First-principles data

We ran DFT-LDA on In2GaN3 [P-3m1] (on the lattice of Sc2GaN3) (remark: doubtful) and found that its orientationally averaged effective hole mass (harmonic average) is 0.589 m0.
We ran GGA-PBEsol on ilmenite-type MgSnO3 [R-3] and found that its Voigt–Reuss–Hill shear modulus is 78.68 GPa, its E_VRH is 201.4 GPa, its C11 is 288.9 GPa, its C12 is 124.2 GPa, its C13 is 83.63 GPa and its C33 is 228.9 GPa.
We ran GGA-PBEsol on L12 Ni3Ge (+0.8% [111] uniaxial strain) and found that its ρλ figure of merit for c-axis transport is 26.64 10⁻¹⁶ Ω m², its energy difference ΔE with respect to the unstrained lattice is 0.674 meV atom⁻¹ and its axial stress under uniaxial loading (tensile positive) is 2.415 GPa.
When beta-Lu2Si2O7 is calculated with DFT-LDA, the cell volume per atom is 12 Å^3/atom. Experiment gives it a volume of 12.51 Å³/atom (293 K, diffraction).
We ran GGA-PBEsol on ZnCdTe2 [P-4m2] and found that its shear sound speed (polycrystalline) is 1.765 km/s and its Debye temperature from elastic constants is 187.4 K.
When AlB2-type ScB2 [P6/mmm] (at 20 GPa) is calculated with GGA-PBEsol, the bulk modulus is 274 GPa. As measured, ScB2 (P6/mmm) has a bulk modulus of 196 GPa (powder, high-pressure X-ray diffraction).
When geikielite (MgTiO3) [R-3] (at 7.5 GPa) is calculated with GGA-PBE, the computed Eg^dir is 3.655 eV. Experimentally, MgTiO3 (R-3) at ambient pressure has a band gap of 3.7 eV (298 K).
When Li4SeS [P4/mmm] is calculated with GGA-PBE, the mixing enthalpy with respect to Fm-3m Li2S and Fm-3m Li2Se is 6.543 meV atom⁻¹.
We ran GGA-PBEsol on Rb3NaBr4 [Pm-3m] and found that its computed band-gap energy is 3.8 eV.
When Ir2Sb [Fm-3m] is calculated with GGA-PBE, the heat of formation is 0.2 eV/atom.
When L12 YPt3 is calculated with GGA-PBEsol (remark: without LO-TO splitting), the ω_max(Γ) is 204 cm^-1.
When GeSi3 [P-4m2] (+3.6% biaxial strain in the (110) plane) is calculated with GGA-PBEsol, the Voigt–Reuss–Hill shear modulus is 54.81 GPa, the E_VRH is 131.1 GPa, the energy difference ΔE with respect to the unstrained lattice is 24.37 meV atom⁻¹, the mean biaxial stress (tension positive) is 4.999 GPa, the isotropic Poisson ratio (VRH) is 0.196 and the longitudinal sound speed in the polycrystalline material is 6.912 km/s.
When rock-salt LuN is calculated with RPBE, the computed band-gap energy is 0.0 eV. As measured, LuN (Fm-3m) has a band gap of 1.6 eV (rock-salt).
We ran DFT-LDA on K2O6BrCl [R3m] and found that its cell volume per atom is 15 Å^3/atom.
We ran TPSS on AgAl3 [Pm-3m] and found that its computed band-gap energy is 0.0 eV.
We ran LAK on CrMo3 [Fm-3m] and found that its heat of formation is 0.2 eV/atom.
We ran GGA-PBE on antifluorite Li2S [Fm-3m] (remark: without LO-TO splitting) and found that its ω_max(Γ) is 371 cm^-1. Experimentally, Li2S (Fm-3m) has a highest zone-centre phonon of 373 cm⁻¹ (powder, Raman spectroscopy).
We ran GGA-PBEsol on rutile SnO2 [P4_2/mnm] (+0.5% [001] uniaxial strain) and found that its wavenumber of the lowest-lying optical phonon at the Brillouin zone centre (negative if imaginary) is 104.3 cm^-1, its Tr(κL)/3 at 300 K is 37.82 W/(m·K), its in-plane (⊥ c) lattice thermal conductivity at 300 K is 32.16 W/(m·K), its lattice thermal conductivity in the c direction at 300 K is 49.14 W/(m·K) and its κl,avg (300 K, no isotope scattering) is 39.79 W/(m·K). Experiment gives unstrained SnO2 (P42/mnm) a thermal conductivity of 30.3 W/(m K) (ceramic, 311 K, 98% SnO2, bulk density 6.62 g/cm3). Experiment gives unstrained SnO2 (rutile, P42/mnm) a thermal conductivity of 55 W/(m K) (in the basal plane). Experiment gives unstrained SnO2 (tetragonal, P42/mnm) a thermal conductivity of 51.4 W/(m K) (single crystal, along c, 298 K, laser flash).
When In2AlN3 [P-3m1] (-2.4% [0001] uniaxial strain) is calculated with revPBE, the orientationally averaged effective hole mass (harmonic average) is 0.675 m0.
We ran rVV10 on zinc-blende BN and found that its heat of formation is -1.3 eV/atom. In experiments on BN (F-43m), the formation enthalpy is -266.9 kJ/mol, or -1.383 eV/atom (powder, 298.15 K, fluorine bomb calorimetry).
When RuIrSi2 [P4/mmm] is calculated with GGA-PBEsol (remark: doubtful: the cell is unstable against strain in DFT), the C11 is 263.1 GPa, the C12 is 360.5 GPa, the C13 is 196.0 GPa, the C33 is 436.7 GPa and the C44 is 102.8 GPa.
When beta-SrCN2 (+0.8% biaxial strain parallel to (0001)) is calculated with GGA-PBEsol, the a is 3.977 Å, the cell parameter along the c axis is 14.99 Å, the density ρ is 3.097 g cm⁻³, the average nearest-neighbor distance ⟨dNN⟩ is 1.583 Å, the min. Sr–1NN distance is 2.619 Å and the largest Sr–ligand distance in the first coordination shell is 2.619 Å. Measurements on unstrained SrCN2 (R-3m) find a = 3.973, c = 15.028 Å (293 K, diffraction).
When RhIrAl2 [P4/mmm] is calculated with GGA-PBE, the cell volume per atom is 14 Å^3/atom.
When TaAl2 [I4/mmm] is calculated with rev-vdW-DF2, the cell volume per atom is 17 Å^3/atom.